At the PBEsol level, C2 Si1 W1 in P3m1 shows a lattice constant a of 3.090 Å and a lattice constant c of 11.08 Å.
According to rev-vdW-DF2, Se2 Ta1 Te2 W1 in P3m1 has a lattice constant a of 3.495 Å and a lattice constant c of 13.51 Å.
According to PBEsol, As on the Se site in Cd1 Hg1 S1 Se1 in P3m1 (1 in 9) has a lattice constant a of 4.215 Å, a lattice constant c of 6.964 Å, a mean distance from the doped site to its 4 nearest neighbours of 2.563 Å and a change in volume per atom of -0.232 %.
According to r²SCAN, Al1 N4 Sc3 in R-3m has a lattice constant a of 3.117 Å, a lattice constant c of 30.41 Å, a density of 4.242 g/cm³, a mean distance to the nearest neighbour of 2.188 Å and a shortest distance between two atoms of 2.121 Å.
At the PBE+D3(BJ) level, Nb1 S4 W1 in P-6m2 shows a lattice constant a of 3.224 Å and a lattice constant c of 11.99 Å.
According to r²SCAN, Ba on the La site in La1 O3 Y1 in P-3m1 (1 in 6) has a lattice constant a of 3.848 Å, a lattice constant c of 12.00 Å, a mean distance from the doped site to its 7 nearest neighbours of 2.765 Å and a change in volume per atom of 2.807 %.
According to PBEsol, Cd on the Ga site (site 3 of 4) in Al3 Ga5 N8 in Cm (1 in 10) has a lattice constant a of 10.35 Å, a lattice constant b of 6.342 Å, a lattice constant c of 7.548 Å, a mean distance from the doped site to its 4 nearest neighbours of 2.155 Å and a change in volume per atom of 2.231 %.
At the PBEsol level, Ba2GeSe2Te2 in P21/m shows a lattice constant a of 7.368 Å, a lattice constant b of 7.134 Å and a lattice constant c of 9.244 Å. In the lab, it shows a = 7.321, b = 7.191, c = 9.285 Å (diffraction structure determination, on the paper's own axes).